Calculated properties

DFT (PBE) run on Si [P-1] finished: calculated maximum gap around the Fermi energy = 0.263 eV, calculated energy gap between occupied and unoccupied states = 0.263 eV; vs lab value: Si (adamantine, Fd-3m): band gap = 1.12 eV (300 K)
DFT (PBE) run on CdHgZnS3 [P3m1], neutral Hg-on-Zn antisite, under +2% of biaxial strain in the (0001) plane (on the ordered crystal's own axes), 24-atom cell finished: calculated maximum gap around the Fermi energy = 0.344 eV, calculated energy gap between occupied and unoccupied states = 0.344 eV
rSCAN run on Cr2O3 [R-3c], neutral Cr_{i} center, 40-atom supercell finished: calculated maximum gap around the Fermi energy = 1.278 eV, calculated energy gap between occupied and unoccupied states = 0.260 eV; vs lab value: undoped Cr2O3 (R-3c): band gap = 3.3 eV (crystalline)
DFT (PBE) run on Ga3AlP4 [P-4m2] finished: calculated maximum gap around the Fermi energy = 1.645 eV, calculated energy gap between occupied and unoccupied states = 1.645 eV
hybrid DFT (HSE06) run on ScSi2TaO8 [I-4m2] finished: calculated maximum gap around the Fermi energy = 5.179 eV, calculated energy gap between occupied and unoccupied states = 5.179 eV
hybrid DFT (HSE06) run on MnNiF4 [Cmmm], neutral F vacancy (next to 1 Mn and 2 Ni), 24-atom cell finished: calculated maximum gap around the Fermi energy = 1.815 eV, calculated energy gap between occupied and unoccupied states = 1.815 eV, net spin magnetic moment per cell = 13 μB, largest single-site spin moment (m_max) = 4.196 μB
r2SCAN0 run on ScPb2NbO6 [Amm2] finished: calculated maximum gap around the Fermi energy = 4.766 eV, calculated energy gap between occupied and unoccupied states = 4.766 eV; vs lab value: ScPb2NbO6 (alloy, Pm-3m): band gap = 3.2 eV (optical absorption edge)
PW91 run on BAlN2 [P-4m2], O_{N} center, ε_biaxial = -1%, strain plane (001) in the ordered-cell basis, O doping level 25% finished: calculated maximum gap around the Fermi energy = 1.171 eV, calculated energy gap between occupied and unoccupied states = 0.000 eV